Calculated properties

LaSO (Cmce), (110) surface, 13.4 Å film | DFT (PBEsol) | E$_{vac}$ − E$_{VBM}$: 3.39 eV
MnP-type CoP, (0 0 1) surface, 10.9 Å thin film | revPBE | vacuum work function: 4.95 eV
PbAu$_{2}$Na$_{2}$Ge (Cm, no. 8), neutral interstitial B (B$_\text{i}$), 24-atom cell, μ$_{i}$ = μ$_{i}$(pure element) | DFT (PBE) | ΔE$_{f}$: 1.97 eV
LaB$_{6}$ (Pm$\bar{3}$m, no. 221), neutral interstitial H (H$_\text{i}$), La-rich case, periodic cell with 28 atoms | rSCAN (remark: doubtful: it includes the strain energy of another functional's geometry) | ΔE$_{f}$: 1.39 eV
CdHg5Te6 (P1), Al substituting for Hg (site 2 of 5), 1 in 10 | DFT (PBEsol) | ΔE$_{sub}$: -0.08 eV
SnHfO$_{4}$ (P2$_{1}$/m, no. 11) | DFT (PBE) | volume per atom: 12.0 Å3/atom
GeBi$_{2}$Sb$_{2}$Te$_{7}$ (P3m1, no. 156), neutral antisite Te on the Bi sublattice (Te$_\text{Bi}$) (site 2 of 2), 36-atom cell, μ$_{i}$ = μ$_{i}$(pure element) | PET-OMat-S (machine-learned potential) (remark: doubtful: it includes the strain energy of another functional's geometry) | ΔE$_{f}$: 1.01 eV
CuNi$_{2}$Co$_{2}$, (001) slab, around 12 Å in thickness, indices relative to the ordered structure's axes, outermost Co exchanged for Pt | PW91 | density of electronic states g(E) within roughly 0.2 eV on either side of the Fermi level: 1.333 states/eV per atom | electron spin polarization in an energy window around E$_{F}$: -50.95 % | maximum atom-resolved spin moment: 1.694 μ_B
TiIn3O6 (R3) | revPBE | maximum atom-resolved spin moment: 0.393 μ_B
CoAl (P63/mmc), In substituting for Al, 12.5% In | DFT (PBEsol) | density of electronic states g(E) within roughly 0.4 eV on either side of the Fermi level: 0.877 states/eV per atom | electron spin polarization in an energy window around E$_{F}$: -30.78 % | net spin magnetization integrated over the cell: 4.878 μ_B | maximum atom-resolved spin moment: 0.652 μ_B
MgBaGe (P4/nmm, no. 129), (1 0 0) surface, 4.6 Å thin film | DFT (PBE) (remark: doubtful: it includes the strain energy of another functional's geometry) | surface formation energy: 0.55 J/m^2
lime (CaO) | rigid-ion Morse (force field) | volume per atom: 13.6 Å3/atom [observed: volume = 13.92 Å³/atom (298 K, diffraction)]
Ga$_{2}$In$_{3}$P$_{4}$As (Imm2, no. 44) | PET-OMAD-S+D3(BJ) (machine-learned potential) | lowest Γ-point phonon frequency excluding acoustic modes (imaginary reported as negative): 46.16 1/cm
A-type Y2O3 (P-3m1), (11-20) surface, 5.5 Å film | MACE-MPA-0 (machine-learned potential) | surface formation energy: 1.47 J/m^2 [observed: Y2O3 (cubic, Ia-3): mean surface energy = 1.66 J/m² (surface enthalpy)]
alpha-PbO2-type GeO$_{2}$ (Pbcn, no. 60), (1 0 0) surface, 4.3 Å thin film | DFT (r2SCAN) (remark: doubtful) | theoretical E$_{g}$ (direct): 2.737 eV [observed: bulk GeO2 (rutile, P42/mnm): band gap = 4.68 eV (10 K, optical absorption)]
wurtzite SiGe, (10$\bar{1}$0) surface, H-passivated thin film, t = 6.8 Å | DFT (PBEsol) | CBM depth below vacuum: 3.56 eV
Cd$_{4}$Te$_{3}$Se (P$\bar{4}$3m, no. 215) | hybrid DFT (HSE06) | theoretical largest gap near E$_{F}$: 1.504 eV | theoretical energy gap between occupied and unoccupied states: 1.504 eV
VAsBr (P3m1, no. 156) | HSEsol | theoretical VBM–CBM gap: 0.00 eV
Al$_{4}$GaInAs$_{6}$ (C222, no. 21) | rev-vdW-DF2 | reciprocal of the direction-averaged inverse hole effective mass: 0.158 m₀ | highest Γ-point phonon frequency of the simulation cell: 370.8 1/cm
h-WO$_{3}$ (P6/mmm, no. 191), (11$\bar{2}$0) surface, 12.3 Å thin film | DFT (PBE) (remark: doubtful: it includes the strain energy of another functional's geometry) | surface formation energy: 1.25 J/m^2
SnGe$_{7}$Si$_{4}$ (P3m1, no. 156) | MS2 | heat of formation: 0.09 eV per atom
hcp Rh, (11$\bar{2}$0) surface, 6.8 Å thin film | rev-vdW-DF2 | density of electronic states g(E) within roughly 0.2 eV on either side of the Fermi level: 1.985 states/eV per atom
Pb4SnS5 (I4/mmm) | DFT (PBE) | unit-cell parameter a: 4.224 Å | lattice constant c: 29.92 Å | density: 6.892 g/cm^3 | average nearest-neighbor distance: 2.963 Å | minimum atomic pair distance r$_{min}$: 2.928 Å
Hg$_{2}$SSe (P3m1, no. 156), (11$\bar{2}$0) surface, 6.5 Å thin film | HSEsol | E$_{vac}$ − E$_{VBM}$: 6.35 eV